First-principles data

KTlAu2Te2 in P-3m1, (11-20) surface, 4.7 Å film by MS0 => computed direct band gap 0.649 eV
BaMgO2 in P4/nmm, #129, (100) facet, thickness t = 5.9 Å by r²SCAN => computed direct band gap 2.956 eV
HgZn2O3 in Fdd2, #43, (010) facet, thickness t = 10.2 Å by optB88-vdW => computed direct band gap 0.742 eV
AuNbS3 in P21/m, #11, isolated sheet, number of layers: 1 by rVV10 => computed direct band gap 0.409 eV
MgAs2O6 in P-31m, #162, (11-20) facet, thickness t = 7.2 Å by PBEsol => computed direct band gap 1.831 eV
ScIn4N5 in I4/m, #87, (100) facet, thickness t = 10.9 Å by HSE06 => computed direct band gap 1.319 eV
beta-NaFeO2-type magnesium tin nitride, (100) facet, thickness t = 8.9 Å by HISS => computed direct band gap 1.850 eV; vs measured: bulk MgSnN2 (alloy, Fm-3m): band gap 2.3 eV
SnGeO4 in Pmmm, #47, (001) facet, thickness t = 9.8 Å by HSE03 => computed direct band gap 2.400 eV
TeAsI in P21/m, #11, isolated sheet, number of layers: 1 by HISS+SOC => computed direct band gap 1.657 eV
MgNiO3 in R-3, #148, (0001) facet, thickness t = 4.5 Å by HSE06 => computed direct band gap 3.363 eV
BaSrW2O8 in I-4m2, #119 by vdW-DF3-opt1 => computed direct band gap 4.637 eV
SrTl2O2 in R-3m, sheet, 2 layers by HSE06+D3 => computed direct band gap 2.776 eV